First-principles data

Compound, Space group, Case, Method, Remark, Result, experiment
VNiGa, P63/mmc, "neutral V-on-Ga antisite, 36-atom cell, from the pure elements", PBEsol, doubtful, formation energy E_f 0.77 eV, -
BaAlSnH, P3m1, "(11-20) surface, 11.4 Å film", r²SCAN, -, electron affinity 3.31 eV, -
CaMg₂Ti₂O₇ (calcium magnesium titanium oxide), Imm2, "neutral Ti vacancy, 24-atom supercell", r2SCAN+rVV10, -, cell spin magnetic moment 4 μB; maximum site-projected spin moment 0.903 μB, -
Mg₂Sc₂Ir₄B (magnesium scandium iridium boride), I4/mmm, -, SevenNet-0 (machine-learned potential), -, G_VRH 35.79 GPa; modulus of elasticity (Hill average) 100.5 GPa; elastic stiffness constant C11 257.0 GPa; elastic stiffness constant C12 114.0 GPa; elastic stiffness constant C13 145.7 GPa; elastic stiffness constant C33 254.4 GPa, -
lutetium aluminum garnet (Lu₃Al₅O₁₂), -, -, HSE06, -, calculated largest eigenvalue gap in the neighborhood of the Fermi level 6.637 eV; calculated energy of the lowest unoccupied state relative to the highest occupied state 6.637 eV, "optical gap = 7.28 eV (8 K, host exciton peak)"
Ga₅Al₃Te₃Se₅, P3m1, "Fe substitutional on Ga (site 4 of 5), on 1 of 15 sublattice sites", r2SCAN+D3(BJ), "doubtful: the moment doesn't fit the electron count, so bands are partly filled on this k-mesh", cell spin magnetic moment 4.634 μB; maximum site-projected spin moment 3.608 μB, -
Al3GaP2As2, P-1, -, LDA, -, effective mass of electrons 0.25 mₑ, -
intermetallic Pt₂NiZn(100), I4/mmm, 7.8 Å thick layer, WC, -, density of electronic states g(E) within roughly 0.2 eV on either side of the Fermi level 1.026 states/eV per atom; spin polarisation in the vicinity of the Fermi level -41.00 %; maximum site-projected spin moment 0.688 μB, -